Benchmark for Al2Se3 (Cc)

### Density
| source | value | notes |
|---|---|---|
| HSE06+D3 | 4.08 g/cm³ | calculated |
| DFT (PBEsol) | 3.935 g/cm³ | calculated |
| DFT (PBE) | 3.7 g/cm³ | calculated |
| DFT (r2SCAN) | 3.81 g/cm³ | calculated |
| hybrid DFT (HSE06) | 3.8 g/cm³ | calculated |
| r2SCANh | 3.83 g/cm³ | calculated |
| r2SCAN+rVV10 | 3.9 g/cm³ | calculated |
| HSEsol | 3.94 g/cm³ | calculated |
| lab | 3.91 g/cm³ | monoclinic |

### Formation energy
| source | value | notes |
|---|---|---|
| the RPA on formation and cohesion (on r2SCAN's orbitals) | -1.08 eV/atom | calculated |
| HSE06+D3 | -0.957 eV/atom | calculated |
| r2SCAN+rVV10 | -0.991 eV/atom | calculated |
| r2SCANh | -1.045 eV/atom | calculated |
| RPA@r2SCAN | -1.082 eV/atom | calculated |
| PET-OMAD-S+D3(BJ) (machine-learned potential) | -0.747 eV/atom | calculated |
| PET-OMat-S+D3(BJ) (machine-learned potential) | -0.806 eV/atom | calculated |
| DFT (PBE) | -0.845 eV/atom | calculated |
| DFT (r2SCAN) | -1.006 eV/atom | calculated |
| HSEsol | -0.985 eV/atom | calculated |
| SOGGA | -0.735 eV/atom | calculated |
| DFT (PBEsol) | -0.807 eV/atom | calculated |
| hybrid DFT (HSE06) | -0.99 eV/atom | calculated |
| AM05 | -0.784 eV/atom | calculated |
| lab | -569 kJ/mol, or -1.18 eV/atom | formation enthalpy, 298 K, thermochemical tables |
| lab | -566.8 kJ/mol, or -1.175 eV/atom | formation enthalpy, powder, 298 K, tabulated standard enthalpy of formation |

### Volume
| source | value | notes |
|---|---|---|
| PBEsol+D3(BJ) | 23.32 Å³/atom | calculated |
| hybrid DFT (HSE06) | 25.46 Å³/atom | calculated |
| AFQMC on the volume (with the RPA's size correction and r2SCAN's curve) | 24.72 Å³/atom | calculated |
| DFT (PBE) | 26.1 Å³/atom | calculated |
| r2SCAN+rVV10 | 24.78 Å³/atom | calculated |
| HSEsol | 24.4 Å³/atom | calculated |
| PBE0 | 25.39 Å³/atom | calculated |
| HSE06+D3 | 23.7 Å³/atom | calculated |
| PET-MAD-S 1.6 (machine-learned potential) | 25.35 Å³/atom | calculated |
| PET-OMAD-S+D3(BJ) (machine-learned potential) | 23.23 Å³/atom | calculated |
| SOGGA | 24.13 Å³/atom | calculated |
| DFT (PBEsol) | 24.55 Å³/atom | calculated |
| DFT (r2SCAN) | 25.35 Å³/atom | calculated |
| PET-OMat-S+D3(BJ) (machine-learned potential) | 24.36 Å³/atom | calculated |
| lab | 24.63 Å³/atom | diffraction |

### Band gap
| source | value | notes |
|---|---|---|
| SOGGA | 1.85 eV | calculated |
| DFT (LDA) | 1.72 eV | calculated |
| G0W0 with spin-orbit coupling | 3.55 eV | calculated |
| DD-RSH-CAM with spin-orbit coupling | 3.48 eV | calculated |
| HSEsol | 2.86 eV | calculated |
| GW (G0W0@PBE) | 3.17 eV | calculated |
| SCAN | 2.48 eV | calculated |
| DD-RSH-CAM | 3.49 eV | calculated |
| PBE0 | 3.60 eV | calculated |
| DFT (r2SCAN) | 2.52 eV | calculated |
| DFT (PBEsol) | 1.83 eV | calculated |
| DFT (PBE) | 1.81 eV | calculated |
| GW (G0W0@r2SCAN) | 3.55 eV | calculated |
| hybrid DFT (HSE06) | 2.91 eV | calculated |
| lab | 3.1 eV | - |